DFT results

DD-RSH-CAM gives Cs2LiSb (F-43m, cubic) a theoretical band gap Eg of 1.46 eV.

LDA gives chalcopyrite ZnSiP2 a theoretical band gap Eg of 1.19 eV. Experimentally, it has a band gap of 2.1 eV (chalcopyrite).

HSE06 gives ordered CdS0.25Se0.75 (Pm, monoclinic) a theoretical band gap Eg of 1.62 eV.

HSE06+D3 predicts that N (C2221, orthorhombic) (1 GPa) has a theoretical band gap Eg of 9.23 eV. Measurements on N2 (Pa-3) find an optical gap of 8.5 eV (film, 6 K, VUV absorption).

LDA gives Ru5Ge (P2/m) (+1% uniaxial strain along [010]) a theoretical band gap Eg of 0.00 eV.

HSE06 predicts that L21 GdPd2In (+2% (001) biaxial strain) has a theoretical band gap Eg of 0.00 eV.

r²SCAN+SOC gives Cu2Ga2S5 (P-3m1) a theoretical band gap Eg of 0.00 eV.

PBEsol gives ordered In0.125Ga0.375Al0.5As (R3m, rhombohedral) (keeping the InGa3Al4P8 lattice) a theoretical band gap Eg of 0.67 eV.

HSE06 gives BaAgSi (P63/mmc, hexagonal) (keeping the BaCuSi lattice) a theoretical band gap Eg of 0.00 eV.

LDA predicts that Sn7C3 (Imm2, orthorhombic) has a theoretical band gap Eg of 0.00 eV.

HSE06 predicts that Ni3AgN (Pm-3m) (-3% biaxial strain in the (001) plane) has a theoretical band gap Eg of 0.00 eV.

HSE06 gives TiMoCu (P4/nmm, tetragonal) (+0.75% (100) biaxial strain) a theoretical band gap Eg of 0.00 eV.